First-principles data

* LaPdSn intermetallic (P-62m, #189): r²SCAN cell volume per atom 24.0 Å³ per atom
* CdZn<sub>3</sub>SeTe<sub>3</sub> (Amm2, #38), -0.5% (010) biaxial strain: PET-OMAD-S (machine-learned potential) cell volume per atom 27.8 Å³ per atom
* TaMo<sub>5</sub> intermetallic (Cmmm, #65), P = 15 GPa: PET-OMat-S (machine-learned potential) cell volume per atom 15.3 Å³ per atom
* SrY3Si4 (Cm): PET-OMAD-S (machine-learned potential) cell volume per atom 22.1 Å³ per atom
* Sc<sub>2</sub>GeTe (R-3m, #166): PET-OMat-S (machine-learned potential) cell volume per atom 23.5 Å³ per atom
* ordered PbSe<sub>0.2</sub>Te<sub>0.8</sub> (C2/m, #12), +2% (010) biaxial strain: GFN1-xTB (tight binding) cell volume per atom 29.9 Å³ per atom
* Ti<sub>2</sub>Zn<sub>2</sub>Sn intermetallic (Cmmm, #65): PET-OMat-S (machine-learned potential) cell volume per atom 17.0 Å³ per atom
* 1T-tantalum disulphide: vdW-DF-cx cell volume per atom 18.7 Å³ per atom; vs measured: TaS2 (Fmm2): volume = 35.06 Å³/atom (diffraction)
* CaZn<sub>2</sub>In intermetallic (Fm-3m, #225): PBEsol cell volume per atom 19.7 Å³ per atom
* M'-YTaO4 (P2/c), -2% biaxial strain in the (100) plane: r²SCAN cell volume per atom 11.9 Å³ per atom; vs measured: unstrained YTaO4 (P2/c): volume = 12.25 Å³/atom (diffraction)
* gallium orthotantalate (Cmmm, #65): MACE-MPA-0 (machine-learned potential) cell volume per atom 11.3 Å³ per atom
* Sr2CuGa3 (P-6m2): LDA (remark: doubtful: it relaxed to a cell whose proportions differ from the given one's by over 8%) cell volume per atom 23.1 Å³ per atom